Simulation summary

* Cs2S3TeY2 (P3m1): MACE-MPA-0 (machine-learned potential) V/N 31.8 Å³/atom
* Hg3MgSSeTe2 (Pm), in the unit cell of MgCd3SeTe2S: PET-OMat-S (machine-learned potential) lowest zone-center optical phonon frequency (negative if imaginary) 14.05 cm⁻¹
* TlSe-type GaInTe2, under 2 GPa pressure: MACE-MPA-0 (machine-learned potential) (remark: without LO-TO splitting) highest optical phonon frequency at Γ 215 cm⁻¹
* CaCu2Ga2Sc (P-3m1): vdW-DF3-opt2 formation energy -0.49 eV atom⁻¹
* Cl6Na2PbSn (R3), under uniaxial strain of -3% in the [0001] direction: AM05 strain energy Es 1.357 meV per atom, σ (uniaxial, tension positive) -0.420 GPa
* La4S2SeTe3 (Pm): r2SCAN+D3(BJ) V/N 34.8 Å³/atom
* CaRhSi (P4/nmm): hybrid DFT (HSE06) B0 68 GPa
* Au3CaY2 (P4/mmm): DFT-PBEsol resistivity ρ at 300 K 20.5 uOhm cm
* AgCuSc2S4 (I-42m): DFT-PBEsol ρ_calc 3.745 g/cm³, average nearest-neighbor distance ⟨dNN⟩ 2.349 Å, lattice parameter a 5.711 Å, c lattice constant 10.59 Å, average distance from the Sc site to its 4 nearest neighbors 2.439 Å
* hexagonal Ga2S3 (P61), +2% biaxial strain in the (11-20) plane, other dimensions held: DFT (r2SCAN) lowest zone-center optical phonon frequency (negative if imaginary) 43.80 cm⁻¹
* pentacopper silicide (P-62m), under uniaxial strain of -1% in the [11-20] direction: DFT (r2SCAN) V/N 11.5 Å³/atom
* TiPt6Pd (P4/mmm), at 15 GPa: DFT (LDA) density of states within about 0.2 eV of the Fermi energy 0.847 states/eV per atom
* CCr2LaSi2 (P4/mmm), under uniaxial strain of -1% in the [001] direction: DFT-PBEsol (remark: without LO-TO splitting) highest optical phonon frequency at Γ 543 cm⁻¹
* scheelite lutetium orthovanadate, +1.2% equibiaxial strain in (110): DFT (r2SCAN) V/N 11.5 Å³/atom; vs measured: unstrained LuVO4 (I41/amd): volume = 12.80 Å³/atom (298 K, diffraction)
* Cd2Se5Zn3 (Imm2): SOGGA formation energy -0.57 eV atom⁻¹
* MgCd4O5 (I-4), -2.25% uniaxial strain along [001]: MACE-MPA-0 (machine-learned potential) V/N 15.9 Å³/atom
* La2Si (Cmcm): SevenNet-l3i5 (machine-learned potential) (remark: doubtful: it relaxed to a cell whose proportions differ from the given one's by over 8%; without LO-TO splitting) highest optical phonon frequency at Γ 252 cm⁻¹
* CoIrLaZr2 (Cmcm): MACE-MPA-0 (machine-learned potential) V/N 21.7 Å³/atom
* NiSn (P63/mmc): HISS lowest zone-center optical phonon frequency (negative if imaginary) 136.4 cm⁻¹
* AgCl4K3 (Cmmm), in the unit cell of K3NaCl4: DFT (r2SCAN) (remark: without LO-TO splitting) highest optical phonon frequency at Γ 183 cm⁻¹
* Pb5Sn3 (P-43m): DFT (r2SCAN) (remark: without LO-TO splitting) highest optical phonon frequency at Γ 141 cm⁻¹
* PbPt2SiTi2 (P-4m2): DFT-PBEsol stiffness matrix element C13 126.9 GPa, stiffness matrix element C33 215.8 GPa, stiffness matrix element C44 69.03 GPa, ν_VRH 0.331, speed of sound (longitudinal, polycrystalline) 4.671 km/s, polycrystalline shear wave velocity 2.345 km/s
* Al5Ru3 (Amm2): hybrid DFT (HSE06) theoretical Eg 0.00 eV
* IrSiTa (F-43m), under uniaxial strain of -4.5% in the [111] direction: BEEF-vdW theoretical direct band gap 1.243 eV
* Ag2LaYSe4 (P2/m), on the lattice of Na2LaYSe4: hybrid DFT (HSE06) theoretical direct band gap 2.788 eV
* GaPdV2 (P4/mmm): MS-PBEl density of states within about 0.2 eV of the Fermi energy 0.917 states/eV per atom, average Fermi velocity 3.348 10⁵ m/s
* rock-salt YN (Fm-3m), +1.2% shear strain between [001] and [110]: MACE-MPA-0 (machine-learned potential) strain energy Es 0.850 meV per atom, shearing stress (τ) 1.528 GPa
* AgCo2Zr2 (Immm), in the unit cell of Zr2Co2Cu: EAM (force field) (remark: without LO-TO splitting) highest optical phonon frequency at Γ 360 cm⁻¹
* BaGePd2 (R-3m): DFT-PBEsol V/N 22.7 Å³/atom
* Al2CuNi (R3m): OFR2 V/N 12.6 Å³/atom
* CuAu-ordered InCuS2 (P-4m2), on the lattice of YCuS2: DFT-PBEsol density of states within about 0.4 eV of the Fermi energy 0.453 states/eV per atom
* AuHf5 (P4/mmm): DFT (LDA) theoretical Eg 0.00 eV